Calculated properties

MnNi₂SnN (space group P4/mmm, no. 123) by HSEsol => atomic volume 11.9 Å³/atom
SrLaCu2P2 (space group P-3m1) by PBEsol => density of electronic states g(E) within roughly 0.2 eV on either side of the Fermi level 0.356 states/eV per atom, arithmetic mean of the Voigt and Reuss shear moduli 58.19 GPa, VRH-averaged elastic modulus E 143.2 GPa, single-crystal elastic constant C11 189.9 GPa, single-crystal elastic constant C12 53.43 GPa, single-crystal elastic constant C13 47.52 GPa
CuPtAg₄ (space group C2/m, no. 12) by LDA => atomic volume 15.1 Å³/atom
Cs₂MgC₂O₆ (space group R-3m, no. 166) by PBEsol (remark: doubtful: it relaxed to a cell whose proportions differ from the given one's by over 8%) => effective mass of electrons 0.80 m0
KYS₂ (space group P-3m1, no. 164) by PBEsol (remark: doubtful: it relaxed to a cell whose proportions differ from the given one's by over 8%) => static dielectric constant ε0 12.2
FeGa₂Si (space group P6₃/mmc, no. 194), on the lattice of FeAl2Si by r2SCAN => lowest zone-centre optic mode frequency (negative when imaginary) 97.44 cm⁻¹
NbNiGe (space group I4/mmm, no. 139) by PET-OMat-S (machine-learned potential) => elastic-constant Debye temperature TD 432.7 K
ScCa₂BiO₆ (space group R3, no. 146) by PBEsol => calculated bandgap energy 2.29 eV
NiB (space group Pnma, no. 62) by r2SCAN => lowest zone-centre optic mode frequency (negative when imaginary) 174.8 cm⁻¹
LaCuC₂ (space group Cmcm, no. 63) by r2SCAN => density of electronic states g(E) within roughly 0.2 eV on either side of the Fermi level 0.203 states/eV per atom
ordered ScTe₀.₅S₀.₅ (space group R3m, no. 160) by r2SCAN => formation enthalpy -1.75 eV/atom
KSeO2F (space group P21/m), +1.6% uniaxial strain along [100], other dimensions held by HSE06 => calculated lowest direct band-gap energy E_dir 5.237 eV, energy difference ΔE with respect to the unstrained lattice 0.588 meV atom⁻¹, axial stress under uniaxial loading (tensile positive) 0.575 GPa
Pd2CuSn4 (space group R-3m), +1.6% biaxial strain in the (10-10) plane by r2SCAN => out-of-plane strain normal to (10-10) -1.894 %
LaAgMoWO₈ (space group I-4, no. 82) by HSE06 => frequency of the highest optical mode at Γ in the computed cell 955.4 cm⁻¹, ΔE_mix vs. I-4 LaAgMo₂O₈ and I-4 LaAgW₂O₈ -1.734 meV atom⁻¹
CsBH₄ (space group F-43m, no. 216) by HSE06 => atomic volume 16.8 Å³/atom
Mg₂PN₃ (space group Cmc2₁, no. 36) by HSE06+BSE => electron–hole binding energy of the lowest direct excitonic state 0.584 eV, 589 nm refractive index with excitonic contributions included 2.098
ordered Ge₀.₂₅Sn₀.₆₂₅Si₀.₁₂₅ (space group Cmm2, no. 35), +1.5% biaxial strain in the (001) plane by LDA => density of electronic states g(E) within roughly 0.2 eV on either side of the Fermi level 0.127 states/eV per atom
Cs₂PbSb₂ (space group Ibam, no. 72) by PBEsol (remark: without LO-TO splitting) => highest-frequency Γ mode without LO–TO splitting 148 cm⁻¹
SbAsN₆ (space group R3, no. 146), +0.5% uniaxial strain along [11-20] by HSE06 => calculated bandgap energy 1.66 eV
Cr₃B₄ (space group Immm, no. 71) by r2SCAN => atomic volume 7.8 Å³/atom [measured: volume = 8.20 Å³/atom (diffraction)]
zinc-blende Si₀.₅Ge₀.₅, at 6 GPa by r2SCAN => a 5.431 angstrom, ρ_calc 4.177 g cm⁻³, average nearest-neighbor distance 2.352 angstrom, shortest center-to-vertex distance in the Ge coordination polyhedron 2.352 angstrom, maximum distance from Ge to its first-shell neighbors 2.352 angstrom, relative volume variation -5.985 %
MgPb₂SnTeS₃ (space group Pm, no. 6) by HSE06 => calculated bandgap energy 0.70 eV
Mn₂CoGe (space group F-43m, no. 216), +3% shear strain between [110] and [001] by r2SCAN (remark: doubtful: the run may have ended in a false, metastable or unconverged electronic or spin state) => lowest zone-centre optic mode frequency (negative when imaginary) 139.0 cm⁻¹
MgSc₂InN (space group P4/mmm, no. 123) by PBEsol => formation enthalpy -1.00 eV/atom
LaGd₂In₃ (space group P4/mmm, no. 123) by LDA => magnetic moment 2.43 μB per atom
LaYPtGe (space group Amm2, no. 38) by r2SCAN => resistivity ρ at 300 K 42.8 μΩ-cm
Hg₃ZnSeTe₃ (space group Pmm2, no. 25), +0.8% biaxial strain in the (001) plane by r2SCAN (remark: without LO-TO splitting) => highest-frequency Γ mode without LO–TO splitting 176 cm⁻¹
In₂GaAsPSb (space group P1, no. 1) by CAM-B3LYP => ΔE_mix vs. Cm In₂GaAs₂Sb and Cm In₂GaP₂Sb -4.445 meV atom⁻¹
KScTe2 (space group R3m) by LDA => atomic volume 30.3 Å³/atom
H₅NF₂ (space group Imm2, no. 44) by r2SCAN+D3(BJ) => formation enthalpy -1.16 eV/atom [measured: H5NF2 (solid, Pmna): formation enthalpy = -191.9 kcal/mol, or -1.04 eV/atom (single crystal, 298 K)]
Ti₄AlN₂S (space group P-6m2, no. 187) by r2SCAN => ρ_calc 4.576 g cm⁻³, average nearest-neighbor distance 2.234 angstrom, a 3.078 angstrom, unit cell dimension c 12.32 angstrom, average distance from the N site to its 6 nearest neighbors 2.100 angstrom
LiTaOsGe (space group F-43m, no. 216) by PBEsol => lowest zone-centre optic mode frequency (negative when imaginary) 174.0 cm⁻¹, mean electronic dielectric constant ε∞ 21.34, directionally averaged lattice thermal conductivity κL at 300 K 24.91 W/m·K, direction-averaged lattice contribution to the thermal conductivity at 300 K with every element isotopically pure 26.37 W/m·K, directionally averaged long-wavelength refractive index 4.619, Δn (ne − no) 0.000